When Sr2TiSnO6 (P4/m) (-0.75% biaxial strain in the (110) plane) is calculated with GGA-PBE, the harmonic average of the effective mass of holes over crystal directions is 1.132 m_0, the energy difference ΔE with respect to the unstrained lattice is 1.654 meV per atom and the mean in-plane normal stress in the tension-positive convention is -2.505 GPa.

When hexagonal Ge2Sb2Te5 is calculated with rev-vdW-DF2, the lattice parameter a is 4.276 Å, the cell parameter along the c axis is 17.13 Å, the volumetric mass density is 6.284 g/cm^3, the mean nearest-neighbor separation is 3.002 Å, the minimum first-shell distance around Te is 2.987 Å and the largest Te–ligand distance in the first coordination shell is 3.193 Å. As measured, it has a = 4.22, c = 17.17 Å (HCP) and a density of 6.441 g/cm³ (trigonal, X-ray density).

When rutile SnO2 ((110) biaxial strain, ε = +0.75%) is calculated with PET-MAD-S 1.6+D3(BJ) (machine-learned potential), the lowest optical phonon frequency at Γ (imaginary shown as negative) is 120.9 cm⁻¹.

When PdRu (P4/mmm) is calculated with GGA-PBEsol, the K0 is 272 GPa.

We ran PET-OMat-S (machine-learned potential) on Fe6CuSn4 (R-3m) and found that its lowest optical phonon frequency at Γ (imaginary shown as negative) is -90.69 cm⁻¹.

When Sn7GeO8 (Cm) is calculated with LDA (remark: doubtful: it relaxed to a cell whose proportions differ from the given one's by over 8%), the atomic volume is 16.1 Å³/atom.

When NiCu4Al7 (Pmmm) is calculated with r²SCAN, the D(E) averaged from about 0.4 eV below to about 0.4 eV above EF is 0.291 states/eV per atom.

We ran GGA-PBEsol on NaCl-type NaBr ((111) biaxial strain, ε = -0.75%) and found that its theoretical band gap is 3.94 eV. As measured, unstrained NaBr (Fm-3m) has a band gap of 7.1 eV.

We ran PET-MAD-S 1.6 (machine-learned potential) on Ga2AlP3 (I-4m2) ((001) in-plane biaxial strain of -2.4%, no out-of-plane cell relaxation) (remark: without LO-TO splitting) and found that its highest-frequency Γ mode without LO–TO splitting is 471 cm⁻¹.

We ran GGA-PBEsol on AuPtAl4 (Cccm) and found that its atomic volume is 16.6 Å³/atom.

When stannite-type Cu2ZnGeSe4 ((001) in-plane biaxial strain of +3%, no out-of-plane cell relaxation) is calculated with PBE+D3(BJ), the energy difference ΔE with respect to the unstrained lattice is 16.31 meV per atom and the mean in-plane normal stress in the tension-positive convention is 3.696 GPa.

When In2SeS (P-6m2) (+1% biaxial strain in the (0001) plane) is calculated with r²SCAN+D3(BJ), the lattice strain perpendicular to the (0001) planes is -0.692 %.

We ran PBE+D3(BJ) on In3GaSe3S (P3m1) and found that its atomic volume is 27.2 Å³/atom.

When a 2D sheet of SnSTe is calculated with HSE (remark: doubtful: this k-mesh is coarse for a metal), the work function Φ is 5.05 eV.

We ran r²SCAN on LiAgMn2F6 (P21/m) and found that its largest local spin magnetic moment μ_spin is 4.610 μ_B.

We ran PET-OMat-S (machine-learned potential) on Fe2CoPt (R3m) and found that its atomic volume is 12.8 Å³/atom.